First-principles data

- Be₃ZnO₄ in Amm2, (010) slab, 17.0-Å-thick slab: HSE06@PBE calculated band gap 4.18 eV
- IrNiGe₂ in Pmn2₁, (100) slab, 7.3-Å-thick slab: revPBE calculated band gap 0.00 eV
- Ru3Rh in Cmcm, (001) surface, 6.5 Å film: LDA calculated band gap 0.00 eV
- CuPt-ordered In2PAs in R3m, (11-20) surface, 4.2 Å film: PBE calculated band gap 1.74 eV
- Mg₂CdZn₃O₆ in P31m, (101̄0) slab, 9.9-Å-thick slab: LDA calculated band gap 1.65 eV
- ordered In₀.₅Ga₀.₅Se in Cm: HSE06@PBE calculated band gap 1.01 eV
- orthorhombic GeS in Pnma, sheet, 4 layers: HSE06 calculated band gap 2.11 eV; vs experimental value: GeS (Pnma): band gap = 1.6 eV (nanostructure, 60 layers, absorption edge)
- ordered Sn₀.₅Si₀.₅O₂ in Cmmm, (010) slab, 9.7-Å-thick slab: PBE calculated band gap 1.30 eV
- PtPdSi₂ in Pmn2₁: PBEsol calculated band gap 0.00 eV
- AlBAs₂ in R3m, (112̄0) slab, 16.4-Å-thick slab: HSE06 calculated band gap 0.80 eV
- MgCdZn2O4 in P3m1, (11-20) surface, 6.7 Å film: PBEsol+D3(BJ) calculated band gap 1.52 eV
- CsRbZrF₆ in P3̄m1: HSE06@PBE calculated band gap 9.53 eV